First-principles data

According to SevenNet-0 (machine-learned potential), In2Ga4ScAlO12 in #1 has an average volume per atom of 12.0 Å^3/atom. According to DFT-PBEsol, a Sc3InAlN5(110) slab in #107 (6.7 Å film) has an electron affinity (EA) of 2.94 eV. According to DFT-PBEsol, V_In^{0} (site 2 of 6) in GaIn6P7 in #160 (42-atom cell, from the pure elements) has a defect formation energy of 4.11 eV. According to HSE06@PBE, the (10-11) surface of CaAl2Si2-type BaCd2As2 in P-3m1 (6.9 Å film) has a calculated smallest direct gap of 1.069 eV. In experiments on bulk BaCd2As2 (P-3m1), the band gap is 0.73 eV (powder, photoluminescence). According to DFT (LDA), In5AlN4P2 in #8 has an average volume per atom of 17.0 Å^3/atom. At the DFT-PBEsol level, a Ga2Al3P4As(11-20) slab in #160 (7.8 Å film) shows an E_surf of 0.89 J/m². At the GLLB-SC level, Sn2Ge2SeTe3 in #8 (remark: doubtful) shows an electron effective mass of 0.19 m_0. According to DFT-PBEsol, Pd_Pt^{0} (4-fold site) in PtPdSi in #38 (36-atom cell) has a mean radial shift ⟨Δr⟩ of the defect's first neighbours (negative if inward) of 0.006 Å and a largest atomic shift in the host crystal of 0.044 Å. At the DFT-PBEsol level, Mg2MnB6 in #12 shows a lattice parameter along the a axis of 8.452 Å, a unit-cell parameter b of 3.012 Å and a c-axis lattice parameter of 6.174 Å. According to DFT-PBE, S_P in BaCa2PAs in #99 (1 in 6) has a lattice parameter along the a axis of 5.014 Å, a c-axis lattice parameter of 7.296 Å, an average bond length at the dopant site (5 nearest neighbors) of 2.849 Å and a relative variation of the volume per atom of -0.026 %. According to PBE+D3(BJ), Se_S (site 4 of 6) in PdTiMoS6 in #8 (1 in 18) has a substitution energy of 0.28 eV. At the DFT-r2SCAN level, a Hf3ZrTi2N6(100) slab in #12 (4.7 Å film) shows a WF of 3.30 eV. At the DFT (LDA) level, a trirutile-type lithium hexafluorotitanate(001) slab (8.9 Å film) shows an E_surf of 0.48 J/m². At the PBE+SOC level, a (100)-cut slab of SrSnP (about 9 Å thick (on the ordered crystal's own axes)) shows a WF of 3.01 eV. According to GFN1-xTB (tight binding), ordered PbTe0.75Se0.25 in #221 (remark: doubtful: the cell and its end members may not have kept one structure) has an energy relative to the composition-weighted average of PbSe and PbTe in their Fm-3m forms of 36.80 meV/atom. According to DFT-PBE, B substituting for C (site 1 of 2) in Si2CGe in P3m1 (1 in 8) has an electronic density of states near the Fermi level (within about 0.4 eV) of 0.135 states/eV per atom. At the DFT-PBEsol level, the (100) surface of IrCoSi2 in P21 (4.6 Å film) shows a valence band maximum below the vacuum level of 4.85 eV. At the PBE+D3(BJ) level, a sheet of Hf3S2Se2Te2 in C2/m (1 layer) (remark: doubtful) shows an electronic density of states near the Fermi level (within about 0.2 eV) of 0.146 states/eV per atom. At the HSE06@PBE level, a (010)-cut slab of BaSnS2 (about 12 Å thick, with Pb for the outermost Ba) shows an electron affinity (EA) of 2.89 eV. According to DFT-PBE, the (001) surface of BaH2 in Pnma (7.8 Å film) (remark: doubtful: it includes the strain energy of another functional's geometry) has an E_surf of 0.44 J/m². According to DFT-PBEsol, the (101) surface of Th2Cu in I4/mcm (6.7 Å film) has a WF of 3.30 eV. At the HSE03 level, an In3As2Sb(11-20) slab in #156 (4.4 Å film) shows a calculated smallest direct gap of 2.029 eV. At the DFT-PBE level, C_N (3-fold site) in Al2InN3 in #36 (1 in 18) shows a lattice parameter along the a axis of 9.858 Å, a unit-cell parameter b of 5.657 Å, a c-axis lattice parameter of 5.286 Å, an average bond length at the dopant site (3 nearest neighbors) of 1.982 Å and a relative variation of the volume per atom of 0.974 %. At the DFT-r2SCAN level, ScInGaAlN4 in #6 shows an average volume per atom of 12.8 Å^3/atom.